Calculated properties

DFT (r2SCAN) predicts that TcClF3 in P-4c2 has an atomic volume of 19.4 Å3/atom.
DFT (r2SCAN) predicts that K2NiF4-type Ba2RuO4 in I4/mmm has a D_calc of 6.82 g cm⁻³, a decomposition energy (negative if stable) of -10 meV/atom, a cohesive energy E_c of 5.40 eV atom⁻¹ and a density of states at the Fermi energy of 0.28 per eV per atom.
DFT (r2SCAN) gives Al2VS4 in P3m1 a magnetic moment per atom of 0.00 μB per atom.
DFT (r2SCAN) predicts that Al3B2P3O12(PO4)2 in I-4 has an atomic volume of 12.7 Å3/atom.
DFT (r2SCAN) predicts that NiFe2CrO6 in R3 has an atomic volume of 9.7 Å3/atom.
DFT (r2SCAN) gives Rb2MgPb in Cmcm a formation energy from the elements of -0.23 eV atom⁻¹.
DFT (r2SCAN) gives RbLi5Sb2 in R-3m a formation energy from the elements of -0.68 eV atom⁻¹.
r2SCAN+rVV10 gives InCl in Pnma an atomic volume of 28.2 Å3/atom. Experiment gives InCl (P213) a volume of 29.56 Å³/atom (diffraction).